Within PBEsol, CrVO4-type PVO4 in Cmcm (-2.25% biaxial strain in the (001) plane) is found to have a density of states within about 0.4 eV of the Fermi level of 0.431 states/eV per atom, a spin polarisation near the Fermi level of 99.99 %, a largest spin moment on one atom of 1.869 μB, an energy relative to the unstrained cell of 8.287 meV/atom and a mean in-plane stress, positive in tension of -5.604 GPa. As measured, unstrained PVO4 (Cmcm) has an ordered moment of 0.8 μB (for V, 2 K, neutron powder diffraction).
Within SevenNet-l3i5 (machine-learned potential), tetragonal Sr₂RuNbO₆ in No. 123 is found to have an elastic constant C44 of 52.03 GPa, a Poisson's ratio (Hill average) of 0.321, a longitudinal speed of sound in a polycrystal of 6.592 km/s, a transverse speed of sound in a polycrystal of 3.384 km/s and an elastic Debye temperature of 477.7 K.
rhombohedral AlGaO₃ in No. 161 ((11-20) biaxial strain, ε∥ = +2%, ε⊥ = 0) was studied in PBE+D3(BJ), where its theoretical smallest direct gap equals 3.646 eV. Experimentally, AlGaO3 (alloy, R-3c) has a band gap of 6.45 eV (film, XPS energy-loss onset).
rhombohedral CaZnSeTe in No. 160 was studied in PBEsol (remark: without LO-TO splitting), where its top optical phonon equals 226 cm-1.
Within r²SCAN+rVV10, TiTa2NbN4 in P2/m is found to have a volume of 10.4 Å³/atom.
Within PBEsol, monoclinic Mg₄ZrSnO₈ in No. 10 ((001)-plane biaxial strain: +4.5%) is found to have a mean electron mass of 0.37 m_e.
Within r²SCAN+rVV10, monoclinic InSe in C2/m is found to have a theoretical smallest direct gap of 1.361 eV. Experimentally, InSe (layered) has a smallest direct gap of 1.42 eV (optical).
Within PBEsol, tetragonal tungsten silicide ((100)-plane biaxial strain: -1%) is found to have a lattice constant c of 7.736 Å, a density of 10.10 g/cm³, a mean distance to the nearest neighbour of 2.572 Å, a shortest distance from W to its first shell of neighbours of 2.586 Å, a longest distance from W to its first shell of neighbours of 2.597 Å and a strain normal to the (100) plane of 0.525 %. Experimentally, unstrained WSi2 (C11, I4/mmm) has a = 3.211, c = 7.868 Å. Experimentally, unstrained WSi2 (tetragonal, I4/mmm) has a density of 9.87 g/cm³ (theoretical density).
Within PBE, cubic Ba₂TlReO₆ in No. 225 (remark: doubtful) is found to have a theoretical smallest direct gap of 0.596 eV.
monoclinic CaMnO₂ in No. 12 ((001)-plane biaxial strain: -2.4%) was studied in PBE, where its longest distance from Mn to its first shell of neighbours equals 2.262 Å and its strain normal to the (001) plane equals 1.678 %.
Within PBEsol, trigonal PbSi₅ in No. 156 is found to have a density of states within about 0.2 eV of the Fermi level of 0.160 states/eV per atom.
Within PBEsol, La2TiVS6 in Fm-3m is found to have a density of 4.814 g/cm³, a mean distance to the nearest neighbour of 2.485 Å, a lattice constant a of 9.225 Å and a mean distance from the V site to its 6 nearest neighbours of 2.285 Å.
GaAlB2N4 in P-6m2 was studied in MACE-MPA-0+D3(BJ) (machine-learned potential), where its elastic constant C44 equals 18.04 GPa.
Within HSE06@PBE, trigonal HgCd₃S₂Se₂ in No. 156 ((0001)-plane biaxial strain: +1%) is found to have a theoretical smallest direct gap of 1.125 eV.
Within LDA, monoclinic TaZrS₄ in No. 10 (at the lattice parameters of TaPtS₄) is found to have a density of states within about 0.2 eV of the Fermi level of 0.372 states/eV per atom.
trigonal TaTi₅C₄Si₂ in No. 164 (strained +4.5% in shear between [1-100] and [11-20]) was studied in LDA, where its mean distance to the nearest neighbour equals 2.168 Å, its shortest distance from Ta to its first shell of neighbours equals 2.179 Å and its longest distance from Ta to its first shell of neighbours equals 2.213 Å.
rhombohedral Ge₅SiN₈ in No. 166 was studied in PBEsol, where its volume equals 9.7 Å³/atom.
TiCuBi in P63/mmc was studied in PBE, where its lattice constant a equals 4.734 Å, its lattice constant c equals 5.781 Å, its density equals 9.483 g/cm³ and its mean distance to the nearest neighbour equals 2.786 Å.
Within r²SCAN+rVV10, rhombohedral GeGa₂S₄ in No. 166 (under 8 GPa pressure) is found to have a density of states within about 0.2 eV of the Fermi level of 0.147 states/eV per atom.
Within r2SCAN, monoclinic MgZn₃O₄ in No. 9 is found to have a volume of 11.9 Å³/atom.
tetragonal In₅PAs₄ in No. 119 was studied in LAK, where its hole mass (harmonic mean over directions) equals 0.082 m_e.
A two-dimensional structure of SbNbC₂ (uniaxial strain of +2.4% in the sheet plane, transverse to the shortest primitive vector, no Poisson relaxation) was studied in SevenNet-0 (machine-learned potential), where its energy relative to the unstrained cell equals 3.864 meV/atom and its uniaxial stress, positive in tension equals 1.992 N/m.
Within PBEsol, Co9PtNi2 in P4/mmm is found to have a net moment of 1.35 μB/atom.
Within MACE-MPA-0 (machine-learned potential), monoclinic Ge₂STe in No. 8 ((100)-plane biaxial strain: -1%) is found to have an energy relative to the unstrained cell of 1.030 meV/atom and a mean in-plane stress, positive in tension of -0.653 GPa.
orthorhombic Ta₂GaAl in No. 65 was studied in PBE, where its density of states within about 0.2 eV of the Fermi level equals 0.407 states/eV per atom and its mean Fermi velocity equals 5.540 10⁵ m/s.
monoclinic LaZr₃Si₄ in No. 6 ((001)-plane biaxial strain: -0.75%) was studied in PBE, where its theoretical band gap equals 0.00 eV.
Within PBE, monoclinic HfTiSi₂ in No. 11 (uniaxial strain ∥ [100]: -0.8%) is found to have a longest distance from Ti to its first shell of neighbours of 2.833 Å and a mean transverse strain of 0.184 %.
PtPdTe4 in P21/c (+2.4% uniaxial strain along [001], other dimensions held) was studied in r2SCAN, where its energy relative to the unstrained cell equals 5.038 meV/atom and its uniaxial stress, positive in tension equals 2.624 GPa.
Within PBEsol, K3NaAu8 in P3m1 is found to have a density of states within about 0.4 eV of the Fermi level of 0.245 states/eV per atom.
A two-dimensional structure of W₂MoS₆ (under an in-plane biaxial strain of +0.5%) was studied in PBE, where its electron affinity equals 4.17 eV.
Within PET-OMat-S (machine-learned potential), tetragonal MnNi₃ in No. 123 is found to have an energy of formation of 0.00 eV/atom.
Within GW (G0W0 from PBE), InGaN2 in P-4m2 is found to have a theoretical smallest direct gap of 0.700 eV. As measured, In0.5Ga0.5N (alloy, wurtzite, P63mc) has a band gap of 1.75 eV (film, 295 K, optical absorption).